First-principles data

When BaNdO₄B (space group P-6m2) is calculated with r2SCAN meta-GGA (remark: without LO-TO splitting), the ω_max(Γ) is 1297 cm-1.

When PdK₂As₂ (space group Cmcm) is calculated with r2SCAN+rVV10 (remark: without LO-TO splitting), the ω_max(Γ) is 287 cm-1.

When Li2ZrMoO6 (space group R3) is calculated with HSE06 hybrid DFT (remark: without LO-TO splitting), the ω_max(Γ) is 903 cm-1.

When Y2CI2 (space group P-3m1) is calculated with r2SCAN+rVV10 (remark: without LO-TO splitting), the ω_max(Γ) is 477 cm-1.

When ZnKP (space group P6₃/mmc) is calculated with r2SCAN+rVV10 (remark: without LO-TO splitting), the ω_max(Γ) is 329 cm-1.

We ran r2SCAN+D4 on VCO₄ (space group Cmm2) (remark: without LO-TO splitting) and found that its ω_max(Γ) is 1706 cm-1.

When AlLuF₆ (space group P2₁/c) is calculated with r2SCAN meta-GGA (remark: without LO-TO splitting), the ω_max(Γ) is 656 cm-1.

In experiments on BaO (Fm-3m), the highest zone-centre phonon is 146 cm⁻¹ (infrared TO mode). When BaO (space group R3m) is calculated with r2SCAN meta-GGA (remark: without LO-TO splitting), the ω_max(Γ) is 411 cm-1.

We ran r2SCAN meta-GGA on Sb₂AsO₈P (space group Pm) (remark: without LO-TO splitting) and found that its ω_max(Γ) is 1057 cm-1.

We ran r2SCAN meta-GGA on Bi₂Si₃O₁₂B₂ (space group I2₁3) (remark: without LO-TO splitting) and found that its ω_max(Γ) is 1376 cm-1.

When GaPb₂F₇ (space group Fm-3m) is calculated with r2SCAN meta-GGA (remark: without LO-TO splitting), the ω_max(Γ) is 608 cm-1.

We ran r2SCAN meta-GGA on Sr10Al2ClF25 (space group Fd-3m) (remark: without LO-TO splitting) and found that its ω_max(Γ) is 693 cm-1.

When HgLi₂Cl₄ (space group I-42m) is calculated with r2SCAN+rVV10 (remark: without LO-TO splitting), the ω_max(Γ) is 369 cm-1.

When GaRhNbLi (space group F-43m) is calculated with r2SCAN+rVV10 (remark: without LO-TO splitting), the ω_max(Γ) is 438 cm-1.

We ran r2SCAN meta-GGA on Ag₂KSbS₄ (space group I-42m) (remark: without LO-TO splitting) and found that its ω_max(Γ) is 373 cm-1.

When NaGeAsTe₃ (space group P3m1) is calculated with r2SCAN+rVV10 (remark: without LO-TO splitting), the ω_max(Γ) is 194 cm-1.